Calculated properties

We ran r²SCAN on V_Se⁰ in Pd₂USe₄ (I4₁/a) and found that its change of the net moment by a vacancy is 0.00 μB. We ran r²SCAN on KSr₇Ir₄Ta₄O₂₄ (R3) and found that its volume is 12.6 Å³/atom. When Hg3ZnF4 (P21/c) is calculated with HSE06, the theoretical band gap is 1.52 eV. When Zn₁₅PdHf₁₆O₄₈ (P1) is calculated with HSE06, the formation energy is -2.69 eV/atom. When AuGa₁₅As₁₅I (Pm) is calculated with r²SCANh, the density is 5.55 g/cm³. We ran HSE06 on Ba₂HfTe₄ (Pbam) and found that its theoretical least direct gap is 1.05 eV and its theoretical band gap with spin-orbit coupling is 0.84 eV. When Sr2ZnO3 (Immm) is calculated with r²SCAN, the volume is 14.9 Å³/atom. When Rb₂Te₃ (Cmc2₁) is calculated with r²SCAN+rVV10, the bulk modulus is 15 GPa. We ran PBEsol on Sc₄Ge₂C (I4/mmm) and found that its density is 4.32 g/cm³, its energy above competing phases is 23 meV/atom and its states at Fermi level is 0.11 per eV per atom. When NaLaZr2O6 (Pmc21) (pair: La Na) is calculated with a learned potential, the cost of the cheapest exchange of two atoms by a learned potential, in cells that it relaxed and DFT didn't is 0.77 eV and the height of the lowest other order in the smallest cells, or in any if it lies clearly below the crystal, by a learned potential, in cells that it relaxed and DFT didn't is 25 meV per atom. When PdAl₁₆Ti₇O₄₀ (Pmm2) is calculated with HSE06, the formation energy is -3.00 eV/atom. We ran r²SCAN+rVV10 on Bi₃InS₆ (P2₁/m) and found that its density is 6.37 g/cm³, its energy above competing phases is 23 meV/atom and its cohesive energy is 3.39 eV/atom. When HfSb₆SiTe₁₂ (P3m1) is calculated with r²SCAN+rVV10, the exfoliation energy is 26.4 meV/Å² and the exfoliation energy without the dispersion term is 8.6 meV/Å². We ran r²SCAN on Zr₃N₄ (C2/c) and found that its shear modulus is 88 GPa and its Young's modulus is 229 GPa. In the lab, Zr3N4 (Pnma) shows a Young's modulus of 171.5 GPa (film, mean of five paired hardness and modulus readings). We ran r²SCAN on IrInSb (F4̄3m) and found that its density is 11.02 g/cm³, its energy above competing phases is 84 meV/atom, its cohesive energy is 4.30 eV/atom and its states at Fermi level is 0.44 per eV per atom. When the (001) surface of Ni₂Cu₃Bi (P4/nmm) (slab: large) is calculated with the study of adsorption in BEEF-vdW (on RPBE's structures), the spread of the adsorption energy of H over BEEF-vdW's ensemble is 0.09 eV, the spread of the adsorption energy of S over BEEF-vdW's ensemble is 0.19 eV and the spread of the adsorption energy of H less that of S over BEEF-vdW's ensemble is 0.24 eV.